DFT results

As measured, Mo5Si3 (I4/mcm) has a volume of 14.17 Å³/atom (diffraction). tetragonal Mo5Si3 [I4/mcm, no. 140] was studied in MS2, where its cell volume per atom equals 14 Å^3/atom.
Within revPBE+D3, zincblende BeSe [F-43m, no. 216] is found to have a cell volume per atom of 16 Å^3/atom.
Experiment gives CdGeP2 (I-42d) a volume of 22.15 Å³/atom (diffraction). Within r²SCAN, CdGeP2 chalcopyrite is found to have a cell volume per atom of 22 Å^3/atom.
When NbI5 (P-1) is measured, the volume is 37.95 Å³/atom (diffraction). Within vdW-DF3-opt2, NbI5 [P-1, no. 2] is found to have a cell volume per atom of 37 Å^3/atom.
In the lab, Cd3Cs2Te4 (Ibam) shows a volume of 37.08 Å³/atom (diffraction). Cd3Cs2Te4 [Ibam, no. 72] was studied in revTPSS, where its cell volume per atom equals 39 Å^3/atom.
In experiments on IrSi (Pnma), the volume is 13.99 Å³/atom (diffraction). Within HSE06, orthorhombic IrSi is found to have a cell volume per atom of 14 Å^3/atom.
As measured, InLi (Fd-3m) has a volume of 19.53 Å³/atom (diffraction). InLi [Fd-3m, no. 227] was studied in r2SCAN0, where its cell volume per atom equals 19 Å^3/atom.
TaCaO2N [Pmc2_1, no. 26] was studied in HSE06, where its cell volume per atom equals 12 Å^3/atom.